DFT results

| compound | space group | system | functional | remark | result | experimental value |
|---|---|---|---|---|---|---|
| monoclinic silver orthovanadate | - | - | revTPSS | - | hole effective mass (harmonic mean over directions) 1.126 m_0 | - |
| trigonal CdZn2S2Se | P3m1, #156 | - | DFT (PBEsol) | doubtful | static relative permittivity 9.9 | - |
| tetragonal ordered Hf0.5Zr0.5O2 | I4_1/a, #88 | - | PW91 | - | V/N 11.4 Å3/atom | - |
| orthorhombic MgZnSiO4 | I2_12_12_1, #24 | - | DFT (PBEsol) | - | V/N 11.3 Å3/atom | - |
| trigonal BaSnCO | P3m1, #156 | - | DFT (PBEsol) | - | min. optical phonon freq. at Γ (imag. as negative) 65.93 1/cm | - |
| rhombohedral NiAg | R-3m, #166 | - | EAM (force field) | - | min. optical phonon freq. at Γ (imag. as negative) 94.19 1/cm | - |
| bct Sn | I4/mmm | - | revPBE | - | V/N 28.8 Å3/atom | volume 29.51 Å³/atom (diffraction) |
| monoclinic Sn2LaNbO6 | C2/m, #12 | - | AM05 | doubtful | hole effective mass (harmonic mean over directions) 0.891 m_0 | - |
| monoclinic ordered Ga0.875Al0.125N | Cm, #8 | -1.5% strain along the [010] axis, no transverse cell relaxation | GFN1-xTB (tight binding) | - | E_strained − E_unstrained 1.599 meV atom⁻¹; stress along the uniaxial loading direction (positive for tension) -2.689 GPa | - |
| monoclinic ordered Sn0.4Ge0.6 | Cm, #8 | (001) biaxial strain, ε = +0.75% | DFT (r2SCAN) | - | V/N 27.8 Å3/atom | - |
| monoclinic ordered AlAs0.875Sb0.125 | Pm, #6 | (001) biaxial strain, ε = +2% | GFN1-xTB (tight binding) | - | V/N 22.5 Å3/atom | - |
| rhombohedral TaNb2Mo3Co7 | R3m, #160 | - | DFT (PBEsol) | - | V/N 12.7 Å3/atom | - |
| cubic Fe2RuPb | Fm-3m, #225 | - | DFT (PBE) | - | net magnetic moment μ 1.45 μ_B/atom | - |
| monoclinic ordered Sn0.25Ge0.75O2 | P2, #3 | - | DFT (r2SCAN) | - | V/N 9.9 Å3/atom | - |
| orthorhombic Ni2GaSb | Pmn2_1, #31 | (001) biaxial strain, ε = +2.4% | PET-MAD-S 1.6 (machine-learned potential) | - | V/N 14.9 Å3/atom | - |
| Janus PtSSe | P3m1 | - | PBE+D3(BJ) | - | unit-cell parameter a 3.677 Å; unit-cell parameter c 4.702 Å; density ρ 9.231 g/cm3; average nearest-neighbor distance 2.450 Å; min. Pt–1NN distance 2.428 Å; longest Pt bond length in the first coordination shell 2.496 Å | - |
| TaGeSi | Cm | - | DFT (r2SCAN) | doubtful: it includes the strain energy of another functional's geometry | formation enthalpy -0.23 eV atom⁻¹ | - |
| tetragonal ScBa2NbO6 | P4/mmm, #123 | - | DFT (PBE) | - | formation enthalpy -3.07 eV atom⁻¹ | - |
| orthorhombic chromium diantimonide | Pnn2, #34 | -1.2% [010] uniaxial strain | CHGNet 0.3.0 (machine-learned potential) | - | V/N 22.7 Å3/atom | unstrained CrSb2 (Pnnm): volume 22.59 Å³/atom (diffraction) |
| monoclinic Hf2ZrTi3H6 | Pm, #6 | - | DFT (PBE) | - | unit-cell parameter a 5.665 Å; b-axis lattice constant 3.121 Å; unit-cell parameter c 7.766 Å; density ρ 7.255 g/cm3; average nearest-neighbor distance 1.918 Å; lattice angle β of the conventional cell 94.61 deg | - |
| hexagonal RhCo | P-6m2, #187 | (11-20) biaxial strain, ε = +1.5% | PBE+SOC | - | net magnetic moment μ 1.21 μ_B/atom | - |
| rhombohedral Ni3Cu3Sn2 | R3m, #160 | P = 10 GPa | DFT (r2SCAN) | - | DOS within ~0.2 eV of EF 0.407 states/eV per atom | - |
| rock-salt lead selenide | Fm-3m, #225 | (001) biaxial strain, ε = -1% | PBE+rVV10L | - | V/N 28.9 Å3/atom | unstrained PbSe (Fm-3m): volume 28.67 Å³/atom (298 K, diffraction) |
| rock-salt zinc oxide | - | under +4.5% shear between [110] and [001] | DFT (PBE) | without LO-TO splitting | highest phonon wavenumber at q = 0 (without LO–TO splitting) 216 1/cm | unstrained ZnO (P63mc): highest zone-centre phonon 551.7 cm⁻¹ (single crystal, 10 K, inelastic neutron scattering) |